[GGA-PBEsol] ZnSnO3 [C2/m]: computed direct band gap = 0.553 eV; vs experimental value: ZnSnO3 (R-3): band gap = 3.7 eV (powder, optical absorption)
[GGA-PBEsol] PPbSY, slab cut parallel to the (110) plane, ~12 Å thick, indexed on the ordered crystal's axes: work function φ = 3.37 eV
[r2SCAN+rVV10] Hf2SSe3 [Pm, #6], 2D sheet, 2 monolayers: hole conductivity effective mass (directional harmonic mean) = 0.208 m0
[revPBE] B2 NiMn [Pm-3m], (110) surface, 6.1 Å film (remark: doubtful: it includes the strain energy of another functional's geometry): E_surf = 1.87 J m-2
[GGA-PBEsol] GeSi3 [R3m], P substituting for Si (next to 3 Ge and 1 Si), under +1.5% of biaxial strain in the (0001) plane ({111} on the underlying cubic axes), 1 in 21: computed HOMO-LUMO energy gap ΔEHL = 0.000 eV
[PBE+D3(BJ)] Pt2S3Te [P3m1, #156], neutral point defect V_Pt (next to 3 S and 3 Te), relative to the pure elements, supercell of 24 atoms: formation energy E_f = 2.20 eV
[DFT-LDA] HfZrGe2O8 [I-4]: volume per atom = 10.1 Å³ per atom
[GGA-PBE] stishovite (SiO2) [P42/mnm], (100) surface, 8.4 Å film: ionization potential (IP) = 9.01 eV; vs experimental value: SiO2 (amorphous): ionisation energy = 9.4 eV